Calculations on FrRb3Br4 (space group Cmmm) with PBEsol yield an electron effective mass m* of 0.35 m₀.

With HSE06, we obtain for Sb3AlN3As (space group Pm, #6) a V/N of 19.0 Å³/atom.

With r2SCAN, we obtain for InBPSb (space group R3m, #160) (-1% [0001] uniaxial strain) a lattice parameter a of 3.937 Å, a unit-cell edge length c of 19.48 Å, a volumetric mass density of 5.304 g/cm^3, a mean nearest-neighbor separation of 2.193 Å, a minimum first-shell distance around Sb of 2.389 Å and a first-shell Sb bond distance (max.) of 2.389 Å.

With PBEsol, we obtain for FeAsSiO (space group P4mm, #99) (remark: not the ground state) an E_form of -0.16 eV atom⁻¹.

Calculations on CaAuPtGe2 (space group I-4m2, #119) with PET-OMAD-S (machine-learned potential) yield a bulk modulus B of 96 GPa.

With SCAN+rVV10, we obtain for AcCuF6 (space group C2/m) (at 2.5 GPa) a max. atomic spin moment m_s of 1.208 μ_B.

With SOGGA11, we obtain for VW (space group Cmmm) a V/N of 15.1 Å³/atom.

Calculations on Co2PdNi3As3 (space group Amm2, #38) with AM05 yield a V/N of 12.2 Å³/atom.

With HSE06, we obtain for zirconium molybdate (ZrMo2O8) (space group Pmn2_1, #31) (+2% [001] uniaxial strain) a theoretical min. direct gap of 4.795 eV.

With r2SCAN, we obtain for wurtzite-stannite ZnAg2SiS4 a theoretical band gap of 1.85 eV. Experiment gives ZnAg2SiS4 (Pc) an optical gap of 3.28 eV (at an unstated temperature, by diffuse reflectance spectroscopy).

Calculations on HfGeO4 (space group Cmmm) with DD-PBE0 yield a theoretical min. direct gap of 3.762 eV.

Calculations on Mg3Zr (space group P4/mmm) with r2SCAN yield an elastic Debye temperature θ_D of 391.5 K.